Computed values

orthorhombic MgZnO2 (No. 65) by HSE06 hybrid DFT => calculated direct band gap 3.748 eV [observed: MgZnO2 (alloy, P63mc): band gap 4.5 eV (film)]
FeS2, (001) film, about 8 Å thick by DFT (PBEsol) => calculated direct band gap 0.566 eV
tetragonal Ag2InGaSe4 (No. 82), (100)-oriented surface, film thickness 6.0 Å by r2SCAN meta-GGA => calculated direct band gap 1.084 eV [observed: bulk AgGa0.5In0.5Se2 (alloy, I-42d): band gap 1.4 eV (optical transmission edge)]
ZrSnS4 (P2/m), sheet, 4 layers by r2SCAN+rVV10 => calculated direct band gap 1.147 eV
orthorhombic CuGaO2 (No. 33) by HSE06 hybrid DFT => calculated direct band gap 1.306 eV [observed: band gap 1.47 eV (powder, diffuse reflectance absorption edge)]
trigonal LiInTe2 (No. 156), (11-20)-oriented surface, film thickness 6.8 Å by HSE06+D3(BJ) => calculated direct band gap 2.093 eV [observed: bulk LiInTe2 (tetragonal, I-42d): band gap 1.5 eV (direct)]
InGa2AlS6 (Cm), sheet, 2 layers by vdW-DF2 => calculated direct band gap 0.895 eV
rhombohedral LiAlS2 (No. 160), (11-20)-oriented surface, film thickness 3.8 Å by PBE+D3(BJ) => calculated direct band gap 3.577 eV
trigonal GaScO3 (No. 156), 2D slab, 1-layer-thick film by HSE06 hybrid DFT => calculated direct band gap 2.823 eV
AlN, thin (10-10)-oriented layer, around 8 Å in thickness by HSE06@PBE => calculated direct band gap 3.916 eV
hexagonal BN (No. 187), 2D slab, 3L by HSE06@PBE => calculated direct band gap 5.934 eV [observed: BN (hexagonal layered, P63/mmc): smallest direct gap 6.36 eV (film, 300 K, photocurrent excitation spectroscopy)]
rhombohedral MgLa2TiO6 (No. 148), (11-20)-oriented surface, film thickness 5.6 Å by DFT (PBEsol) => calculated direct band gap 3.572 eV